First-principles data

Q: What does DFT-PBEsol give for CdZnSi2S6 (R3) (+3.38% shear strain between [11-20] and [1-100])?
A: The hole eff. mass (directional harmonic avg.) is 0.610 m₀, the strain energy per atom is 3.086 meV atom⁻¹ and the τ is 1.593 GPa.

Task: estimate the r²SCAN+rVV10 result for InAlP₂ (P4̄m2, tetragonal) ([001] axis strained uniaxially by -0.5%).
Answer: strain energy per atom 0.112 meV atom⁻¹ and tension-positive uniaxial stress -0.356 GPa

Task: estimate the DFT (LDA) result for half-Heusler ZrNiSn (+2% equibiaxial strain in (001), other strain components zero).
Answer: strain energy per atom 15.12 meV atom⁻¹ and mean in-plane stress σ∥ (positive = tensile) 6.386 GPa

Q: What does DFT (LDA) give for Co₂PCl (R3m, rhombohedral) (remark: doubtful: it relaxed to a cell whose proportions differ from the given one's by over 8%)?
A: The DOS near EF (about ±0.2 eV) is 0.671 states/eV per atom, the average electron speed at the Fermi level is 2.522 10⁵ m/s, the spin polarization around the Fermi energy is -36.86 % and the maximum site-projected spin moment is 1.050 μ_B.

Q: What does MACE-MPA-0 (machine-learned potential) give for Cu₄Sn₂SiGeO₁₂ (R3, rhombohedral)?
A: The modulus of rigidity (Hill average) is 55.50 GPa, the VRH-averaged elastic modulus E is 151.4 GPa, the elastic modulus C11 is 284.5 GPa, the elastic modulus C12 is 164.9 GPa, the elastic modulus C13 is 130.2 GPa and the elastic modulus C33 is 263.0 GPa.

Q: What does DFT-PBE give for AlB₂N₃ (Cmc2₁, orthorhombic) (+1.6% equibiaxial strain in (010), other strain components zero)?
A: The electron effective mass is 0.91 m₀.

In the lab, AlN (F-43m) shows a highest zone-centre phonon of 646 cm⁻¹ (film, infrared spectroscopic ellipsometry).
Task: estimate the PBEsol+D3 result for AlN (P6₃/mmc, hexagonal) (uniaxial [112̄0] strain of +1.5%, laterally clamped) (remark: without LO-TO splitting).
Answer: highest phonon wavenumber at q = 0 (without LO–TO splitting) 792 cm⁻¹

As measured, ZrN (Fm-3m) has a formation enthalpy of -87 kcal/mol (298 K).
Q: What does DFT-PBE give for ZrN (P6₃/mmc, hexagonal) (initial space group P63/mmc) (remark: doubtful: it includes the strain energy of another functional's geometry)?
A: The ΔHf is -1.7 eV per atom.

Task: estimate the SCAN result for Sn7Si (P3m1) (-0.75% biaxial strain in the (0001) plane).
Answer: volume 33 Å³/atom

Q: What does rigid-ion Morse (force field) give for Ge₂Si₃O₁₀ (C2, monoclinic) (+0.5% (001) biaxial strain)?
A: The strain energy per atom is 0.543 meV atom⁻¹ and the mean in-plane stress σ∥ (positive = tensile) is 0.728 GPa.

Q: What does optB88-vdW give for tetragonal NaTaO₃ (remark: doubtful)?
A: The hole eff. mass (directional harmonic avg.) is 1.709 m₀.

Q: What does DFT (LDA) give for VMoO₅ (P4/n, tetragonal) (-1.2% (001) biaxial strain)?
A: The magnetic moment is 0.1 Bohr magnetons per atom.

Experiment gives LiNbO3 (ferroelectric, R3c) an optical gap of 3.78 eV (direct, optical absorption).
Q: What does HSE06@PBE give for paraelectric LiNbO₃ (R3̄c, rhombohedral)?
A: The theoretical band gap is 4.6 eV.

Task: estimate the DFT (LDA) result for Al₅InSb₆ (P31m, trigonal) (+2% equibiaxial strain in (0001), other strain components zero) (remark: without LO-TO splitting).
Answer: highest phonon wavenumber at q = 0 (without LO–TO splitting) 307 cm⁻¹

Task: estimate the PBEsol+D3(BJ) result for α-NaOH (Cmcm, orthorhombic) (+4.5% equibiaxial strain in (001), other strain components zero).
Answer: hole eff. mass (directional harmonic avg.) 1.359 m₀

Task: estimate the DFT (LDA) result for MnGaSe₂I (P2/m, monoclinic) (remark: not the ground state).
Answer: ΔHf -0.2 eV per atom

Task: estimate the DFT-PBE result for shandite Co₃InSnS₂ (applied [112̄0]–[0001] shear of +1.5%).
Answer: strain energy per atom 0.624 meV atom⁻¹ and τ 0.847 GPa

Q: What does PW91 give for a free-standing 2D crystal of AlCl₃?
A: The valence band maximum below the vacuum level is 8.0 eV.

Task: estimate the DFT-PBEsol result for Ba₂AlSbO₆ (P4/mmm, tetragonal) (remark: doubtful).
Answer: hole eff. mass (directional harmonic avg.) 1.360 m₀

Q: What does DFT-PBE give for ScGaSi2O7 (C2)?
A: The ρ_calc is 3.808 g/cm3, the average distance from each atom to its closest neighbor is 1.714 angstrom, the unit-cell parameter a is 6.415 angstrom, the lattice constant b is 8.395 angstrom, the c-axis lattice parameter is 4.691 angstrom and the angle β between the conventional lattice vectors a and c is 102.4 deg.

Q: What does DFT-PBE give for Ga₂NP (P3m1, trigonal) (+3% (0001) biaxial strain)?
A: The unit-cell parameter a is 3.661 angstrom, the c-axis lattice parameter is 5.827 angstrom, the ρ_calc is 4.527 g/cm3, the average distance from each atom to its closest neighbor is 2.112 angstrom, the minimum first-shell distance around N is 1.979 angstrom and the first-shell N bond distance (max.) is 2.182 angstrom.

Experiment gives TaP (I41md) a bulk modulus of 225 GPa (synchrotron XRD in a diamond anvil cell).
Q: What does DFT-PBEsol give for TaP (I4₁md, tetragonal)?
A: The bulk modulus B is 220 GPa.

When HfSiO4 (phase not stated) is measured, the electronic permittivity is 3.8.
Q: What does DFT-PBE give for HfSiO4 (F-43m)?
A: The minimum optical phonon frequency ω_min at the Γ point (imaginary modes negative) is 51.93 cm⁻¹, the ε∞ (isotropic average) is 2.233, the static refractive index n(0) averaged over directions is 1.494 and the ne − no is 0.000.

Experimentally, TiO2 (I41/amd) has a smallest direct gap of 3.98 eV (anatase, experiment quoted from earlier work).
Q: What does GW (G₀W₀@PBE) give for anatase (TiO₂)?
A: The theoretical minimum direct band gap is 3.927 eV.

Q: What does DFT (LDA) give for nitratine (NaNO₃) (-0.75% (112̄0) biaxial strain)?
A: The theoretical band gap is 2.9 eV.

Task: estimate the rev-vdW-DF2 result for FeNbSe₄ (P2/m, monoclinic) (at p = 1 GPa).
Answer: first-shell Fe bond distance (max.) 2.460 angstrom and relative volume variation -2.539 %

Q: What does DFT-PBEsol give for MgNi4S6 (R-3)?
A: The ΔHf is -0.5 eV per atom.

Q: What does DFT (LDA) give for Mg₃ZnO₄ (Pm3̄m, cubic)?
A: The bulk modulus B is 167 GPa.

Task: estimate the optB88-vdW result for α-SrSi₂ (-4.5% (111) biaxial strain).
Answer: minimum optical phonon frequency ω_min at the Γ point (imaginary modes negative) 45.77 cm⁻¹

Q: What does DFT-PBEsol give for rhombohedral RbGeI₃ (R3m, rhombohedral) (-1.5% (101̄0) biaxial strain) (remark: doubtful: the k-mesh, or the interpolation on it, may be too coarse)?
A: The average distance from each atom to its closest neighbor is 3.113 angstrom, the minimum first-shell distance around I is 2.876 angstrom and the first-shell I bond distance (max.) is 2.913 angstrom.

Q: What does PET-OMAD-S (machine-learned potential) give for GaAlAsSb (R3m, rhombohedral)?
A: The modulus of rigidity (Hill average) is 30.38 GPa, the VRH-averaged elastic modulus E is 76.83 GPa, the elastic modulus C11 is 97.30 GPa, the elastic modulus C12 is 31.46 GPa, the elastic modulus C13 is 30.52 GPa and the elastic modulus C33 is 109.8 GPa.

Measurements on Cr2S3 (R-3) find an ordered moment of 1.82 μB (β, for Cr, 4.2 K, Cr III site).
Q: What does PW91 give for Cr₂S₃ (R3̄, rhombohedral)?
A: The maximum site-projected spin moment is 2.578 μ_B.